Simulation summary

Compound, Symmetry, Method, Result, experiment
C17H11NO, Pc, r2SCAN+rVV10, magnitude of CQ(N) 3.83 MHz; highest N NQR frequency 2.96 MHz, -
ZnPdNiZr, "F-43m, cubic", DFT (r2SCAN), σ_abs/V for a small spherical nanoparticle in water at λ = 400–700 nm 16 μm²/μm³; σ_abs/V for a small spherical nanoparticle in water at λ = 700–1350 nm 9.6 μm²/μm³, -
ZnMg2SrGe, "I4mm, tetragonal", DFT (r2SCAN), Vzz at the Ge nucleus 3.42 ×10²¹ V/m²; EFG asymmetry parameter η at the Ge site 0.00; magnitude of CQ(Ge) 16.2 MHz; highest Ge NQR frequency 2.70 MHz, -
TiNd2O5, "Pnma, orthorhombic", DFT (r2SCAN), average Bader volume of Nd 16.6 Å³; average Bader volume of Ti 7.8 Å³; average Bader volume of O 15.5 Å³, -
AlAm3O5, I4/mcm, DFT (r2SCAN), Fermi-level DOS including spin-orbit effects 0.83 per eV per atom, -
InCuCl4, "I-4, tetragonal", r2SCAN+rVV10, average QTAIM charge of Cu 0.66 e; average QTAIM charge of In 1.66 e; average QTAIM charge of Cl -0.58 e, -
Cr6MoV5, "Cmmm, orthorhombic", DFT (r2SCAN), ρλ product along the least favorable axis 9.23 ×10⁻¹⁶ Ω m²; spin polarization of the current -20 %, -
BeZnTe2, "Cm, monoclinic", r2SCAN+rVV10, bandgap pressure coefficient αP -23.4 meV/GPa; calculated derivative of the band gap with respect to ln V 1.31 eV; calculated hydrostatic deformation potential of the lowest direct gap (dE/d ln V) -0.49 eV; B 55.9 GPa, -
Pu2CrNa3Se6, "C2/m, monoclinic", DFT (r2SCAN), shortest Cr–Se bond length 2.63 Å; shortest Pu–Se bond length 2.90 Å; shortest Na–Se bond length 2.95 Å, -
ZnRuNiHf, "Pmmm, orthorhombic", DFT (r2SCAN), Vzz at the Hf nucleus 8.36 ×10²¹ V/m²; EFG asymmetry parameter η at the Hf site 0.57; magnitude of CQ(Hf) 682 MHz; highest Hf NQR frequency 141 MHz; Vzz at the Ni nucleus 3.28 ×10²¹ V/m²; EFG asymmetry parameter η at the Ni site 0.82, -
γ-calcium orthogermanate, -, DFT (r2SCAN), shear modulus G 47.9 GPa; elastic modulus (E) 123 GPa; Poisson ratio (ν) 0.28; D_calc 3.56 g/cc; B 91.6 GPa; Ranganathan–Ostoja-Starzewski anisotropy index 0.19, "density = 3.53 g/cm³ (γ, olivine type)"
VAgSrTe3, "P21/m, monoclinic", r2SCAN+rVV10, occupation n_5p per Te atom 4.8; centre of gravity of the occupied Te 5p states with respect to the Fermi energy -2.58 eV, -
SnAl2Ba3Ge, "Imm2, orthorhombic", DFT (r2SCAN), Vzz at the Sn nucleus -4.42 ×10²¹ V/m²; EFG asymmetry parameter η at the Sn site 0.56; Vzz at the Ge nucleus 3.84 ×10²¹ V/m²; EFG asymmetry parameter η at the Ge site 0.67; magnitude of CQ(Ge) 18.2 MHz; highest Ge NQR frequency 2.92 MHz, -
NiMn3V4, "Pmmm, orthorhombic", DFT (r2SCAN), reflection dip wavelength λ_dip 510 nm; dip reflectance 48 %, -
Sc7Hf2, P-31m, DFT (r2SCAN), mean atomic volume 24.2 Å^3/atom, -
LaRbTe4, "P4/nbm, tetragonal", r2SCAN+rVV10, energy separation between the two highest valence bands 0.46 eV, -
Hf3GeCN, "P-3m1, trigonal", DFT (r2SCAN), E_f -1.19 eV atom⁻¹, -
Os3MgB4, "Cmcm, orthorhombic", DFT (r2SCAN), mean atomic volume 10.5 Å^3/atom, volume = 10.53 Å³/atom (diffraction)
ZrInBa2Te5, "Cmc21, orthorhombic", r2SCAN+rVV10, centre of gravity of the occupied Zr 4d states with respect to the Fermi energy -2.66 eV; occupation n_5s per Te atom 1.8; centre of gravity of the occupied Te 5s states with respect to the Fermi energy -11.60 eV; occupation n_5p per Te atom 4.8; centre of gravity of the occupied Te 5p states with respect to the Fermi energy -3.15 eV, -
Ga5Pt2Mg5, "C2/m, monoclinic", DFT (r2SCAN), average QTAIM charge of Mg 1.56 e; average QTAIM charge of Pt -2.16 e; average QTAIM charge of Ga -0.70 e, -
Sc2Y3S7, "C2/m, monoclinic", DFT (r2SCAN), average QTAIM charge of Y 2.00 e; average QTAIM charge of Sc 1.82 e; average QTAIM charge of S -1.38 e, -
IrY4Ge8, "Pmm2, orthorhombic", DFT (r2SCAN), Y-4d N(EF) per eV per Y atom 0.41; Ir-5d N(EF) per eV per Ir atom 0.49; Ge-4s N(EF) per eV per Ge atom 0.021; Ge-4p N(EF) per eV per Ge atom 0.27, -
potassium ozonide (KO3), "I4/mcm, tetragonal", DFT (r2SCAN), CBM effective mass 36.00 m₀, -
Al3W2Hf4C3, "C2/c, monoclinic", DFT (r2SCAN), ρλ product along the least favorable axis 49.2 ×10⁻¹⁶ Ω m², -